We ran PET-MAD-S 1.6 (machine-learned potential) on Ta3RuN4 (space group P-3m1) and found that its bulk modulus B is 299 GPa.

When Hf3PtS7Te (space group R3m) is calculated with r2SCAN meta-GGA, the reciprocal of the direction-averaged inverse hole effective mass is 0.992 m₀.

We ran DFT-LDA on Sc2TeSe3 (space group P1) (biaxial ε_∥ = -4.5%, (010) plane) and found that its E_strain is 27.32 meV atom⁻¹ and its average of the two in-plane principal stresses (tension taken as positive) is -4.244 GPa.

We ran DFT (PBEsol) on ScPb intermetallic (space group Cmcm) (remark: without LO-TO splitting) and found that its maximum zone-center phonon frequency (no LO-TO splitting) is 205 1/cm.

We ran PET-OMat-S (machine-learned potential) on WNiB (tungsten nickel boride) (space group Cmcm) and found that its lowest zone-center optical phonon frequency (negative if imaginary) is 142.2 1/cm.

We ran PET-OMAD-S (machine-learned potential) on Cd2Hg2ZnS5 (space group R3m) and found that its Voigt–Reuss–Hill shear modulus is 17.41 GPa, its E_VRH is 47.71 GPa, its C11 is 87.34 GPa, its C12 is 47.46 GPa, its C13 is 44.65 GPa and its C33 is 104.9 GPa.

We ran HISS on CsRb3H4Po4 (space group Imm2) (remark: doubtful) and found that its calculated minimum direct band gap is 0.873 eV.

When TaNbCo6Al4 intermetallic (space group I4/mmm) is calculated with MACE-MPA-0 (machine-learned potential), the volume is 12.6 Å³/atom.

We ran r2SCAN+D3(BJ) on GaS (gallium sulfide) (space group R-3m) and found that its volume is 21.6 Å³/atom. Experiment gives GaS (P63/mmc) a volume of 21.57 Å³/atom (diffraction).

We ran rigid-ion Morse (force field) on BaZrO3 (space group I4/mcm) (+1.5% biaxial strain in the (001) plane) (remark: doubtful) and found that its E_strain is 8.224 meV atom⁻¹ and its average of the two in-plane principal stresses (tension taken as positive) is 5.715 GPa.

We ran LAK on TiWRu4Al2 (space group P4/mmm) and found that its volume is 14.4 Å³/atom.

We ran DFT (PBEsol) on Y2Rh4Ga3BC2 (space group Amm2) and found that its calculated bandgap is 0.00 eV.

When Au5AgZn intermetallic (space group P4/mmm) is calculated with DFT (PBEsol), the volume is 17.3 Å³/atom.

We ran PET-OMat-S (machine-learned potential) on CuRh3 intermetallic (space group P4/mmm) and found that its bulk modulus B is 211 GPa.

When BaSrAg4 intermetallic (space group Immm) is calculated with r2SCAN+rVV10, the electronic density of states near the Fermi level (within about 0.2 eV) is 0.353 states/eV per atom.

We ran revTPSS on MoGe (space group Cmcm) and found that its volume is 15.0 Å³/atom.